DFT results

crystal & symmetry & system & method & calculated band gap E$_{g}$ [eV] & experimental value \\
\hline
Nb$_{2}$Ta & #227 & - & TPSS & 0.00 & - \\
monoclinic gallium sesquiselenide & - & ε$_{biax}$ = +4.5% in the (010) plane & LDA & 0.83 & unstrained Ga2Se3 (β, Cc): band gap 1.98 eV (300 K, indirect, optical absorption) \\
Al$_{2}$CaGaSi & #107 & lattice parameters set to BaAl$_{2}$GaSi values & HSE06 & 0.00 & - \\
SrMg2H6 & P-31m & -2.25% biaxial strain in the (11-20) plane, other dimensions held & HSE06 & 3.95 & - \\
barium metaniobate (BaNb$_{2}$O$_{6}$) & #12 & lattice parameters set to SrNb$_{2}$O$_{6}$ values & r2SCAN & 3.71 & unstrained BaNb2O6 (C2221): band gap 3.84 eV (powder, diffuse reflectance) \\
beta-bismuth orthoarsenate & - & - & r²SCAN0 & 5.45 & - \\
Ru$_{2}$SbTi & #123 & - & PBEsol+DMFT & 0.00 & - \\
Ni$_{2}$V$_{3}$ & #139 & under uniaxial strain of +2% in the [001] direction & PBEsol & 0.00 & - \\